Calculated properties

| compound | symmetry | system | method | average volume per atom [Å3/atom] | experiment |
|---|---|---|---|---|---|
| rhombohedral ordered CdS₀.₅Se₀.₅ | R3m | +3% (0001) biaxial strain | Stillinger-Weber (force field) | 27.4 | - |
| B1 GaAs | - | - | DFT-LDA | 18.3 | GaAs (F-43m): volume 22.59 Å³/atom (diffraction) |
| B2NAs | P3m1 | - | r²SCAN | 9.8 | - |
| wurtzite CdSe | - | - | GGA-PBEsol | 28.2 | volume 28.05 Å³/atom (diffraction) |